DFT results

compound & symmetry & case & method & remark & atomic volume [Å3/atom] & measured \\
\hline
C₂₈H₁₄F₂N₄ & P1̄, triclinic & - & rVV10 & - & 10.6 & - \\
PtAl intermetallic & R3̄m, rhombohedral & - & r2SCAN+rVV10 & - & 16.9 & - \\
C₈H₁₂O₄ & P1̄, triclinic & - & r2SCAN+D3(BJ) & - & 7.9 & volume 8.83 Å³/atom (296 K, diffraction) \\
RhAl₇ intermetallic & P6̄m2, hexagonal & under an applied pressure of 10 GPa & DFT-r2SCAN & - & 14.9 & - \\
manganese cobalt germanide Mn₂CoGe & F4̄3m, cubic & under an applied pressure of 4 GPa & DFT-HSE06 & doubtful: the run may have ended in a false, metastable or unconverged electronic or spin state & 13.1 & - \\
Al₂TeS & P4/mmm, tetragonal & - & DFT-r2SCAN & - & 21.5 & - \\
Ag₁₅P₄S₁₆Cl₃ & I4̄3d, cubic & +3% (110) biaxial strain & DFT-PBEsol & doubtful: the cells may differ in a second way, such as a distortion that only some of them made, so their differences needn't come from the stated change & 20.9 & unstrained Ag15P4S16Cl3 (I-43d): volume 21.49 Å³/atom (diffraction) \\
ZrAg₆Al intermetallic & P4/mmm, tetragonal & - & DFT-r2SCAN & - & 17.8 & - \\
beryllium zinc telluride BeZnTe₂ & P4̄m2, tetragonal & -1.5% (001) biaxial strain & PET-OMat-S+D3(BJ) (machine-learned potential) & - & 24.5 & - \\
Co6HfTaTiSi6 & Fmm2 & - & DFT-PBEsol & - & 12.6 & - \\
Ga₂GeO₅ & Pnnm, orthorhombic & under an applied pressure of 20 GPa & PET-OMAD-S (machine-learned potential) & - & 10.9 & - \\
Bi₂Sb₂Se₃ & R3̄m, rhombohedral & - & vdW-DF-C09 & - & 29.4 & - \\
GdAgOTe & P4/nmm, tetragonal & - & DFT-PBEsol & - & 20.0 & - \\
InSnBi intermetallic & P4̄3m, cubic & - & MACE-MPA-0 (machine-learned potential) & - & 33.0 & - \\
indium selenide In₃Se₄ & R3̄m, rhombohedral & -1.2% uniaxial strain parallel to [11̄00] & r2SCAN+D3(BJ) & - & 25.1 & - \\
In5BP4Sb2 & Cm & - & DFT-PBEsol & - & 25.2 & - \\
TiTa₁₅ intermetallic & Pm3̄m, cubic & - & DFT-r2SCAN & - & 18.0 & - \\
alpha-TeVO₄ & - & +1% (100) biaxial strain & DFT-r2SCAN & - & 12.9 & unstrained TeVO4 (P21/c): volume 13.41 Å³/atom (diffraction) \\
tetragonal BaTiO₃ & P4mm, tetragonal & - & AM05 & - & 12.8 & volume 12.81 Å³/atom (298 K, diffraction) \\
CH₃N₃O₂Se & P1̄, triclinic & +0.8% (010) biaxial strain & r2SCAN+D3(BJ) & - & 11.7 & - \\
platinum zinc phosphide Pt₅ZnP & P4/mmm, tetragonal & - & PET-OMAD-S (machine-learned potential) & - & 14.8 & - \\
Au₈Mg₃ intermetallic & C2/m, monoclinic & - & PET-OMat-S (machine-learned potential) & - & 17.8 & - \\
ZrCo₄Al₅ intermetallic & P4/mmm, tetragonal & - & OFR2 & - & 12.6 & - \\
Pd2B & Pnnm & - & SevenNet-l3i5 (machine-learned potential) & - & 13.0 & volume 12.47 Å³/atom (diffraction) \\